Calculated properties

Task: estimate the r2SCAN meta-GGA result for cubic LuLaSe2 in Fd-3m.
Answer: formation enthalpy -2.02 eV/atom

Task: estimate the r2SCAN meta-GGA result for rhombohedral IrPdF6 in R-3.
Answer: atomic volume 13.2 Å³/atom

Q: What does r2SCAN+U give for orthorhombic MnCoF4 in Cmmm?
A: The maximum magnetic moment on an individual atom is 4.26 μ_B, the magnetisation μ_0M is 0.31 T and the ferromagnetic stabilization energy relative to the lowest competing magnetic order is -23 meV per magnetic atom.

Task: estimate the r2SCAN meta-GGA result for Ba4ZnS5 in C2/m.
Answer: atomic volume 29.6 Å³/atom

Q: What does r2SCAN+D4 give for half-Heusler BiPtLu?
A: The calculated density is 13.37 g/cm3, the formation energy with respect to competing phases is -173 meV per atom and the density of states at the Fermi level is 0.03 per eV per atom.

Q: What does r2SCAN+rVV10 give for orthorhombic HgCuSbSe3 in Cmc21?
A: The formation enthalpy is -0.18 eV/atom.

Task: estimate the DFT (PBE) result for Ba2YInS5 in Cmc21.
Answer: calculated band-gap energy 1.74 eV

Task: estimate the r2SCAN meta-GGA result for orthorhombic InRbH2 in Cmcm.
Answer: calculated density 3.53 g/cm3, formation energy with respect to competing phases -41 meV per atom and energy of cohesion 2.19 eV/atom

Q: What does r2SCAN meta-GGA give for Ni2AuIn4Ga in R-3m?
A: The shear modulus of elasticity is 35 GPa and the E is 94 GPa.

Q: What does RPBE give for cuprite Cu2O (compare: mixture)?
A: The volume V from the Hammer–Hansen–Nørskov functional (RPBE) is 13.76 Å³/atom and the RPBE formation energy is -0.337 eV/atom.
In experiments on Cu2O (Pn-3m), the volume is 12.97 Å³/atom (diffraction) and the formation enthalpy is -166.7 kJ/mol, or -0.5759 eV/atom (cubic, 298 K).

Q: What does r2SCAN meta-GGA give for tetragonal Ni2Mn2GeTe in P-4m2?
A: The net magnetic moment μ is 1.34 μB/atom.

Task: estimate the r2SCAN meta-GGA result for Ir2TaSi in Pnma.
Answer: atomic volume 14.8 Å³/atom

Q: What does r2SCAN+rVV10 give for tetragonal Ac2LaO4Br in P4/mmm?
A: The calculated band-gap energy is 2.92 eV.

Task: estimate the r2SCAN+rVV10 result for K3Au3Sb2 in R-3m.
Answer: −ΔE_rxn for O2 uptake 5.47 eV per molecule and O2 mass uptake (step 1) 3.2 %

Q: What does r2SCAN+rVV10 give for triclinic AgBaF6 in P-1?
A: The maximum magnetic moment on an individual atom is 0.38 μ_B, the magnetisation μ_0M is 0.00 T and the ferromagnetic stabilization energy relative to the lowest competing magnetic order is -3 meV per magnetic atom.

Task: estimate the HSE06 hybrid DFT result for rhombohedral ScKS2 in R-3m.
Answer: calculated band-gap energy 2.82 eV

Q: What does r2SCAN meta-GGA give for CaMg2Ir4Ge2 in I4/mmm?
A: The atomic volume is 16.7 Å³/atom.

Task: estimate the r2SCAN with spin-orbit coupling result for Cs3AuSn4 in Imm2.
Answer: r²SCAN spin-splitting energy ΔE at the VBM 29 meV, r2SCAN spin splitting at the conduction band minimum 20 meV, Rashba parameter at the conduction band minimum (r2SCAN) 0.37 eV Å, single-axis share of the spin texture at the conduction band minimum in r²SCAN 92 % and overall proportion of CBM spin polarization along one axis from r2SCAN 89 %

Q: What does HSE06 hybrid DFT give for tetragonal Mo2Ca2SrBa3O12 in P-4m2?
A: The calculated direct gap E_g^dir is 3.44 eV.

Q: What does r2SCAN meta-GGA give for spinel CoFe2O4 in Fd-3m?
A: The calculated density is 5.29 g/cm3, the energy of cohesion is 5.15 eV/atom and the density of states at the Fermi level is 0.272 per eV per atom.
Experimentally, CoFe2O4 (Fd-3m) has a density of 5.29 g/cm³ (spinel, X-ray density).

Task: estimate the r2SCAN meta-GGA result for monoclinic NbAlLi4O6 in C2.
Answer: calculated density 3.82 g/cm3, formation energy with respect to competing phases 33 meV per atom and energy of cohesion 5.49 eV/atom

Q: What does r2SCAN meta-GGA give for PdAuF5 in Cm?
A: The maximum magnetic moment on an individual atom is 1.07 μ_B, the magnetisation μ_0M is 0.00 T, the absolute spin polarisation at the Fermi level is 81 % and the ferromagnetic stabilization energy relative to the lowest competing magnetic order is -29 meV per magnetic atom.

Q: What does r2SCAN meta-GGA give for hexagonal Ga2Pt3Y in P6/mmm?
A: The formation enthalpy is -0.97 eV/atom.

Task: estimate the an optimally tuned hybrid with spin-orbit coupling result for rock-salt CaSe in Fm-3m.
Answer: calculated band-gap energy 3.65 eV
Experiment gives CaSe (Fm-3m) a band gap of 3.85 eV.